First-principles data

Calculations on Zn$_2$Cu$_2$Mg$_3$P$_4$ (P$\bar{3}$m1) with PET-MAD-S 1.6 (machine-learned potential) yield a cell volume per atom of 16 Å³ per atom. Calculations on Pb2ZnSn3S6 (C2/m) with PET-MAD-S 1.6 (machine-learned potential) yield a cell volume per atom of 25 Å³ per atom. Calculations on Dy2CuGa (P4/mmm) with HSE06 (remark: not the ground state) yield a cell volume per atom of 22 Å³ per atom. With HSE06, we obtain for Bi$_2$CuK$_4$Rb (R$\bar{3}$m) a cell volume per atom of 39 Å³ per atom. With MACE-MPA-0 (machine-learned potential), we obtain for SrAuGe2 (Cmcm) (+1% biaxial strain in the (001) plane) a cell volume per atom of 24 Å³ per atom. With PBEsol, we obtain for PdO2F (C2221) (+3% biaxial strain in the (010) plane) a cell volume per atom of 12 Å³ per atom. Calculations on InLiLaCa (P$\bar{4}$3m) with PET-MAD-S 1.6 (machine-learned potential) yield a cell volume per atom of 29 Å³ per atom. With r2SCAN+D3(BJ), we obtain for 6R-TaSe2 (R3m) (-0.5% uniaxial strain along [11-20]) a cell volume per atom of 22 Å³ per atom. Measurements on unstrained TaSe2 (P63/mmc) find a volume of 21.58 Å³/atom (diffraction). With r2SCAN, we obtain for Al$_5$Cu$_3$Ag$_2$ (Cm) a cell volume per atom of 15 Å³ per atom. With EAM (force field), we obtain for NiTa$_5$ (P4/mmm) a cell volume per atom of 17 Å³ per atom. Calculations on HfCrRuAl (F-43m) with PBEsol yield a cell volume per atom of 15 Å³ per atom. With PET-OMAD-S (machine-learned potential), we obtain for AlLi$_2$Ca (P6$_3$/mmc) a cell volume per atom of 22 Å³ per atom. With PBEsol+D3(BJ), we obtain for Al$_2$In$_2$PAs$_3$ (Cmm2) ((001) plane strained biaxially by +1.5%) a cell volume per atom of 24 Å³ per atom. Calculations on NiZr$_2$Si (Pmma) with PET-MAD-S 1.6 (machine-learned potential) yield a cell volume per atom of 17 Å³ per atom. With PBEsol, we obtain for rock salt ScP a cell volume per atom of 18 Å³ per atom. In the lab, it shows a volume of 18.74 Å³/atom (diffraction). Calculations on Sr2BiI (Imma) with SevenNet-0 (machine-learned potential) yield a cell volume per atom of 39 Å³ per atom.